First-principles data

DFT-LDA gives Ba2MgSeO6 (space group #225) (+2.4% biaxial strain in the (001) plane, other dimensions held) a calculated electronic band gap of 0.7 eV.

HSE gives Ga4AlBP6 (space group #156) a calculated electronic band gap of 1.5 eV.

PBE0 predicts that Cu2In2S3Te (space group #5) (at 4 GPa) has a calculated electronic band gap of 1.9 eV.

HSE gives Sn5Ge10Pb (space group P3m1) a calculated electronic band gap of 0.0 eV.

BLYP predicts that RuRhNiAg (space group #35) has a calculated electronic band gap of 0.0 eV.

SCAN+rVV10 gives AgGaS2 (space group P3m1) (-1.5% uniaxial strain along [11-20]) a calculated electronic band gap of 1.0 eV. When unstrained AgGaS2 (I-42d) is measured, the band gap is 2.73 eV.

HSE06+D3(BJ) predicts that Hf2PtS2Se4 (space group #8) (-1% uniaxial strain along [001]) has a calculated electronic band gap of 1.5 eV.

HSE predicts that 18R-zinc(II) sulfide has a calculated electronic band gap of 3.5 eV. In experiments on ZnS (zincblende, F-43m), the band gap is 3.54 eV (300 K, direct).

GGA-PBEsol predicts that Ti4N5 (space group #87) (+3.6% shear strain between [110] and [001]) has a calculated electronic band gap of 0.0 eV.

DFT-LDA gives Au3Cd4 (space group #139) a calculated electronic band gap of 0.0 eV.

HSE predicts that Pb3Si6C (space group #44) has a calculated electronic band gap of 0.0 eV.

HSE predicts that TaCoIr (space group P63/mmc) has a calculated electronic band gap of 0.0 eV.

HSE gives Au2CuAlTe4 (space group #39) (at 0.5 GPa) a calculated electronic band gap of 0.0 eV.

HSE predicts that In2SnS (space group #31) (on the lattice of In2SnSe) has a calculated electronic band gap of 0.0 eV.

HSE03 gives AcMnTeO6 (space group #149) (remark: doubtful: the run may have ended in a false, metastable or unconverged electronic or spin state) a calculated electronic band gap of 0.0 eV.

r²SCAN predicts that PdAg (space group P21/m) (on the lattice of AuAg) has a calculated electronic band gap of 0.0 eV.